Calculated properties

Compound  Symmetry  Functional  Result  expt.
rhombohedral Zn$_{2}$GeO$_{4}$  -  DFT-r2SCAN  incompressibility 122 GPa  bulk modulus = 117.8 GPa (powder, 295 K, synchrotron X-ray diffraction in a diamond anvil cell)
monoclinic Gd$_{5}$V$_{2}$O$_{12}$  C2  r2SCAN+U  44 component of the elastic stiffness tensor in Voigt notation 56.8 GPa; 55 component of the elastic stiffness tensor in Voigt notation 73.8 GPa; 66 component of the elastic stiffness tensor in Voigt notation 68.8 GPa; 15 component of the elastic stiffness tensor in Voigt notation 8.2 GPa; 25 component of the elastic stiffness tensor in Voigt notation 5.6 GPa; 35 component of the elastic stiffness tensor in Voigt notation 4.5 GPa  -
Ni2RhIr3  C2/c  DFT-r2SCAN  cohesive energy per atom with spin-orbit coupling (SOC) 5.59 eV/atom  -
tetragonal CaMg$_{2}$Ni$_{2}$  I4/mmm  DFT-r2SCAN  ω$_{p}$ 4.55 eV; rms electron group velocity at E$_{F}$ 5.55 ×10⁵ m/s; ρ$_{0λ}$ product 14.0 ×10⁻¹⁶ Ω m²; minimum plasma frequency 4.14 eV; maximum plasma frequency 5.29 eV; ρλ along the most favorable axis 9.74 ×10⁻¹⁶ Ω m²  -
Y4RuZn  C2/c  DFT-r2SCAN  site-resolved magnetic moment (Ru) -0.05 μB  -
Cs2KSc3F12  R-3m  DFT-HSE06  calculated direct band gap 8.86 eV; calculated band-gap energy (incl. SOC) 8.83 eV  -
Au4ICl3  Cmm2  r2SCAN+rVV10  heat of formation -0.23 eV/atom  -
orthorhombic Sc$_{2}$Ir$_{5}$Ge  Pbam  DFT-r2SCAN  absorptive part ε$_{2}$ of the interband dielectric function averaged from 800 to 2500 nm 44  -
AgPuI4  P2/m  DFT-HSE06  calculated band gap 2.15 eV  -
orthorhombic CsSnF$_{3}$  Pnma  DFT-r2SCAN  energy above the hull (EAH) 10 meV atom⁻¹; E$_{coh}$ per atom 4.02 eV/atom; calculated density 4.58 g/cm³; spin-orbit-corrected formation energy per atom -2.699 eV/atom  -
C8H32Mg2N2O24  P-1  r2SCAN+rVV10  H–O nearest-neighbor distance 0.97 angstrom; C–O nearest-neighbor distance 1.25 angstrom; N–C nearest-neighbor distance 1.33 angstrom; Mg–O nearest-neighbor distance 2.04 angstrom  -
NaDyTe2  R-3m  r2SCAN+rVV10  Dy–Te nearest-neighbor distance 3.08 angstrom; Na–Te nearest-neighbor distance 3.21 angstrom  -
C9H14GdN3O10  P-1  r2SCAN+rVV10  hole effective mass m$_{h}$* at 13° from [100] 10 m_e; effective mass of holes at 20° to the ab-plane normal 16 m_e; hole effective mass at 23° from the normal to the ac plane 31 m_e  -
orthorhombic Y$_{3}$RhIr$_{2}$Al$_{2}$Sn  Amm2  DFT-r2SCAN  calculated density 8.66 g/cm³  -
La5TeS4  Immm  r2SCAN+rVV10  La–S nearest-neighbor distance 2.89 angstrom; La–Te nearest-neighbor distance 3.01 angstrom  -
CaYIn6  P4/mmm  DFT-r2SCAN  11 component of the elastic stiffness tensor in Voigt notation 80.6 GPa; 12 component of the elastic stiffness tensor in Voigt notation 36.8 GPa; 13 component of the elastic stiffness tensor in Voigt notation 35.1 GPa; 33 component of the elastic stiffness tensor in Voigt notation 81.3 GPa; 44 component of the elastic stiffness tensor in Voigt notation 29.2 GPa; 66 component of the elastic stiffness tensor in Voigt notation 30.0 GPa  -